| Crystal | Symmetry | Case | Method | Theoretical band gap [eV] | measured |
|---|---|---|---|---|---|
| Sr2ZrTiO6 | Fm-3m | - | hybrid DFT (HSE06) | 4.01 | - |
| BN | Fmm2 | +2% uniaxial strain along [010] | DFT (PBE) | 3.57 | unstrained BN (h-BN, P63/mmc): band gap = 6.1 eV |
| beta-tin nitride | - | under biaxial strain of -2% in the (11-20) plane | DFT (PBE) | 0.00 | unstrained Sn3N4 (Fd-3m): band gap = 1.6 eV (powder, soft X-ray absorption and emission spectroscopy) |
| Na2Li2OSe | R-3m | same cell size and shape as Na2Li2OTe | DFT (PBEsol) | 1.13 | - |
| WTe2 | - | sheet, +1.6% uniaxial strain in its plane, at right angles to a shortest lattice vector | HSE06@PBE | 1.57 | - |
| strontium iodide | Fm-3m | (001) in-plane biaxial strain of +3%, no out-of-plane cell relaxation | HSE06@PBE | 3.96 | - |
| Ga3Al3AsP5 | P1 | at p = 2 GPa | HSE06@PBE | 2.19 | - |
| Ge5SiN8 | Pm | - | hybrid DFT (HSE06) | 4.04 | - |
| Na2Ge2Se5 | Cmcm | uniaxial strain ∥ [010]: -2.4% | DFT (PBEsol) | 1.49 | - |
| WMoSe4 | - | isolated sheet, +0.5% in-plane biaxial strain | hybrid DFT (HSE06) | 2.05 | - |
| Al2PAs | R3m | uniaxial strain ∥ [1-100]: -1.5% | DFT (PBE) | 1.20 | - |
| Be2NiZnAl2 | Pm | at p = 8 GPa | DFT-LDA | 0.00 | - |
| Hf6GaPb | Pm-3 | on the lattice of Ta6GaPb | DFT (PBE) | 0.00 | - |
| Hf5SiN8 | R-3m | - | DFT (PBEsol) | 0.96 | - |
| RbBiO2 | C2/c | - | PBEsol0 | 3.82 | - |
| PZT 50/50 | I4/m | under biaxial strain of -1.5% in the (001) plane | DFT (PBE) | 2.10 | - |
| BaNi2PAs | P4mm | AFM, alternating (100) planes | TPSS | 0.00 | - |
| BiSbSeTe2 | P21/m | - | SCAN | 0.00 | - |
| carbon | Fd-3m | - | hybrid DFT (HSE06) | 5.35 | band gap = 5.45 eV (diamond) |
| W2Ag | P-3m1 | - | DFT (PBE) | 0.00 | - |
| InScAl2O6 | P21/c | - | PW91 | 2.67 | - |
| MnPtPdNi5 | Pmmm | - | DFT (PBEsol) | 0.00 | - |
| zirconium disulfide | P21/c | under biaxial strain of +1.6% in the (010) plane | PBE0@PBE | 2.38 | unstrained ZrS2 (phase not stated): band gap = 1.68 eV (indirect) |
| SnCdSe2 | - | isolated sheet, +3% uniaxial strain along the shortest lattice vector | HSE06@PBE | 1.79 | - |